Calculated properties

With DFT (PBEsol), we obtain for a nanosheet of HfSSe (biaxial in-plane strain ε = +0.5%) (remark: doubtful) an ionization energy of 5.7 eV.
With r2SCAN meta-GGA, we obtain for Rb4ZnHgCl8 [Pm] (on the lattice of Cs4ZnHgCl8) (remark: doubtful) a hole effective mass mh* harmonically averaged over directions of 1.482 m_e.
With rev-vdW-DF2, we obtain for PdBrCl [Cc] (+2% uniaxial strain along [100]) a maximum first-shell bond length around palladium of 2.443 Å and a mean transverse strain ε_trans of -0.385 %.
Experiment gives unstrained AgBiS2 (matildite, P-3m1) a density of 6.9 g/cm³ (specific gravity of mineral). Experiment gives unstrained AgBiS2 (β, matildite, R-3m) a = 4.07, c = 19.06 Å. With DFT (PBEsol), we obtain for silver bismuth sulfide [R-3m] (+1.2% strain applied along the [11-20] axis) a c-axis lattice parameter of 18.37 Å, a density of 7.431 g/cc, a mean distance to the closest neighbouring atom of 2.730 Å, a d_min(Bi–first shell) of 2.826 Å, a maximum first-shell bond length around bismuth of 2.832 Å and a mean transverse strain ε_trans of -0.468 %.
Calculations on HfO2 [Pca21] with DFT (PBEsol) yield a maximum first-shell bond length around oxygen of 2.214 Å.
In the lab, unstrained BaTiO3 (tetragonal, P4mm) shows a smallest direct gap of 3.13 eV (single crystal, 298 K, from k^2 extrapolation, optical absorption edge). With HSE06 hybrid DFT, we obtain for orthorhombic perovskite barium titanate (-0.75% (010) biaxial strain) a calculated minimum direct energy gap of 3.772 eV.
With vdW-DF-C09, we obtain for TiSnS4 (titanium tin sulfide) [P3m1] (remark: doubtful: it includes the strain energy of another functional's geometry) a ΔHf of -1.1 eV atom⁻¹.
In the lab, SiC (β, cubic, F-43m) shows a formation enthalpy of -65 kJ/mol, or -0.337 eV/atom (298 K). With PW91, we obtain for silicon carbide [P63/mmc] (remark: doubtful: it includes the strain energy of another functional's geometry) a ΔHf of 0.5 eV atom⁻¹.
With HSE06 hybrid DFT, we obtain for KRb3Ni2O4 [Amm2] (+1.2% biaxial strain in the (001) plane) a calculated Eg of 3.9 eV.
Calculations on HfZrO4 [Cmmm] with DFT (PBEsol) yield a ΔHf of -3.5 eV atom⁻¹.
With non-SCC DFTB (tight binding), we obtain for beta-quartz silica (+4.5% biaxial strain parallel to (0001), zero out-of-plane strain) an elastic strain energy of 48.15 meV per atom and an average in-plane stress (tensile positive) of 12.36 GPa.
With optB88-vdW, we obtain for Al2SeS [R3m] a calculated Eg of 1.3 eV.
With DFT (PBEsol), we obtain for alpha-yttrium trialuminide a volume per atom of 19 Å^3/atom.
Calculations on rock-salt HfC [Fm-3m] (+2% biaxial strain in the (001) plane, other dimensions held) with DFT (PBEsol) yield a lowest zone-centre optic mode frequency (negative when imaginary) of 393.5 1/cm.
Measurements on unstrained Li2W2O7 (P-1) find a band gap of 4.03 eV (powder, UV-Vis diffuse reflectance). With HSE06@PBE, we obtain for lithium ditungstate [P-1] (-2% (001) biaxial strain) a calculated Eg of 5.4 eV.
Calculations on Co2AgCu2 [R-3m] (+2.25% shear strain between [0001] and [1-100]) with EAM (force field) yield an elastic strain energy of 0.554 meV per atom and a shear stress τ of 0.595 GPa.
In experiments on unstrained Co (P63/mmc), the volume is 11.08 Å³/atom (diffraction). Calculations on hcp cobalt [P63/mmc] (+1% (0001) biaxial strain) with MACE-MPA-0 (machine-learned potential) yield a volume per atom of 11 Å^3/atom.
Calculations on the W-Rh-Co compound W2Rh3Co3 [Amm2] (+3% strain applied along the [001] axis) with SevenNet-l3i5 (machine-learned potential) yield a volume per atom of 14 Å^3/atom.
Calculations on Na6MnTe4 (sodium manganese telluride) [P63mc] (ferromagnetic) with SCAN (remark: doubtful: it includes the strain energy of another functional's geometry) yield a ΔHf of -1.0 eV atom⁻¹.
With CHGNet 0.3.0 (machine-learned potential), we obtain for IrMnSb [F-43m] (on the lattice of NiMnSb) a longitudinal wave speed cL in a polycrystal of 4.003 km/s, a vt (polycrystal) of 0.764 km/s and a θD from the mean sound velocity of 100.5 K.
Calculations on B2NAs [P-6m2] with rev-vdW-DF2 yield a volume per atom of 14 Å^3/atom.
Calculations on Hg2ClI [I4mm] (+3% strain applied along the [110] axis) with rev-vdW-DF2 yield an elastic strain energy of 2.138 meV per atom and a uniaxial stress (+ tensile, − compressive) of 0.748 GPa.
Calculations on HgZnTe2 (mercury zinc telluride) [R3m] (+1% (0001) biaxial strain) with DFT (PBEsol) yield a volume per atom of 32 Å^3/atom.
Calculations on Ge3Sn3N8 [P-6] with DFT (PBE) yield a volume per atom of 15 Å^3/atom.